| Crystal | Symmetry | Case | Method | Remark | Result | measured |
|---|---|---|---|---|---|---|
| monoclinic tungsten trioxide | #14 | [010], [100] shear strain component = +2.4% | PBEsol | doubtful: the cells may differ in a second way, such as a distortion that only some of them made, so their differences needn't come from the stated change | average nearest-neighbor distance ⟨d_NN⟩ 1.810 Å; minimum first-shell distance around W 1.789 Å; d_max from W to its first coordination shell 2.096 Å | - |
| Sc2GaAlN4 | #25 | - | PET-MAD-S 1.6 (machine-learned potential) | without LO-TO splitting | highest Γ-point phonon frequency 683 cm^-1 | - |
| Si2CGe | P3m1 | +1.5% uniaxial strain along [1-100] | GFN1-xTB (tight binding) | - | electronic density of states near the Fermi level (within about 0.4 eV) 0.181 states/eV per atom | - |
| SnGe2O6 | #21 | pressurized to 8 GPa | HSE06 | - | calculated bandgap 3.12 eV | - |
| β-silicon nitride | - | +2.4% isotropic strain within the (0001) plane | HSE06@PBE | - | calculated bandgap 5.66 eV | unstrained Si3N4 (amorphous): band gap 5.0 eV (stoichiometric) |
| GaIn | #166 | - | MS2 | - | electronic density of states near the Fermi level (within about 0.2 eV) 0.354 states/eV per atom; average Fermi velocity 14.36 10⁵ m/s | - |
| Li4Mg2PbSn | #166 | - | SevenNet-l3i5 (machine-learned potential) | - | incompressibility 35 GPa | - |
| Na2NiTiO4 | P2/m | - | PBE | - | calculated bandgap 0.95 eV | - |
| PtCu2Al | #166 | - | LAK | - | cell volume per atom 14.0 Å3/atom | - |
| niobium phosphide (NbP) | #216 | - | PET-OMAD-S (machine-learned potential) | - | cell volume per atom 21.1 Å3/atom | - |
| CuPt-ordered InGaP2 | R3m | +1% uniaxial strain along [0001] | PBEsol | - | electron effective mass 0.07 m_e | InGaP2 (partially ordered, R3m): electron mass 0.08 m_e (film, from linear shift of interface free-electron to acceptor line in GaAs/InGaP2 heterostructure, magneto-photoluminescence) |
| perovskite-type rubidium niobate | #38 | +1.2% uniaxial strain parallel to [001] | PBEsol | - | lowest zone-center optical phonon frequency (negative if imaginary) 106.4 cm^-1; average high-frequency dielectric constant 5.235; static refractive index n(0) averaged over directions 2.288 | - |
| CsGaRe2O6 | #123 | -3% isotropic strain within the (001) plane | PBEsol | - | magnetic moment per atom 0.06 μB/atom | - |
| HgTe | F-43m | - | LDA | - | enthalpy of formation -0.14 eV atom⁻¹ | formation enthalpy -33.9 kJ/mol (298 K) |
| DyFeNi4 | #187 | - | PBEsol | - | cell volume per atom 13.1 Å3/atom | - |
| InGaAl2N4 | #82 | -1.2% uniaxial strain parallel to [100] | PBE0@PBE | - | calculated direct band gap 4.096 eV | - |
| MoSSe | #187 | pressurized to 3 GPa | GW (G₀W₀@PBE) | - | calculated bandgap 0.87 eV | MoSSe (Janus 1H monolayer, P3m1): optical gap 1.75 eV (monolayer, 77 K, photoluminescence) |
| MgZn4O5 | R-3m | - | PBEsol | - | cell volume per atom 9.7 Å3/atom | - |
| Mn2FeSi | #225 | - | PBE | not the ground state | electronic density of states near the Fermi level (within about 0.2 eV) 0.834 states/eV per atom; average Fermi velocity 2.056 10⁵ m/s; electron spin polarization in an energy window around E_F 21.24 %; max. atomic spin moment m_s 2.107 μB; polarization-averaged intraband plasma energy 3.284 eV; product of resistivity and electron mean free path, averaged over directions 12.07 10⁻¹⁶ Ω m² | - |
| fcc platinum | - | - | PBE | - | cell volume per atom 15.6 Å3/atom | volume 15.08 Å³/atom (diffraction) |
| palladium diselenide (PdSe2) | #205 | - | PBE | without LO-TO splitting | highest Γ-point phonon frequency 210 cm^-1 | PdSe2 (orthorhombic puckered pentagonal layered, Pbca): highest zone-centre phonon 271.5 cm⁻¹ (300 K, Raman) |
| Ga6SbAs5 | #156 | - | MACE-MPA-0+D3(BJ) (machine-learned potential) | - | cell volume per atom 23.8 Å3/atom | - |
| Al5PAs4 | #160 | -1% isotropic strain within the (0001) plane | GFN1-xTB (tight binding) | - | strain energy 1.891 meV/atom; average in-plane stress (tensile positive) -1.421 GPa | - |
| Zn2SeTe | #160 | - | r²SCAN | - | cell volume per atom 25.4 Å3/atom | - |
| Co2FeAl | #123 | - | MACE-MPA-0 (machine-learned potential) | - | cell volume per atom 11.7 Å3/atom | - |
| Hf4SnSe10 | - | two-dimensional crystal | LDA | doubtful: the gap is so narrow that the bands may be crossed or inverted | calculated direct band gap 0.513 eV | - |
| GeSi2C2Sn | #8 | -0.75% isotropic strain within the (100) plane | PBE | - | d_max from Si to its first coordination shell 2.009 Å; strain component in the direction normal to (100) 0.345 % | - |
| rocksalt magnesium oxide | - | - | PBE | - | cell volume per atom 9.6 Å3/atom | volume 9.34 Å³/atom (diffraction) |
| B2 NiAl | Pm-3m | on the lattice of NiGa | PBE+rVV10L | - | electronic density of states near the Fermi level (within about 0.2 eV) 0.432 states/eV per atom; average Fermi velocity 6.860 10⁵ m/s; max. atomic spin moment m_s 0.000 μB | - |
| cubic HfO2 | Fm-3m | - | HSE06 | - | calculated direct band gap 5.350 eV | HfO2 (phase not stated): smallest direct gap 5.9 eV |
| vanadium diiodide (VI2) | #164 | - | PBE+D3(BJ) | - | G_Hill 13.35 GPa; E_VRH 33.52 GPa; C11 63.74 GPa; C12 17.07 GPa; C13 10.28 GPa; C33 25.28 GPa | - |
| Ti2CrS2Se4 | #156 | - | rev-vdW-DF2 | - | magnetic moment per atom 0.24 μB/atom | - |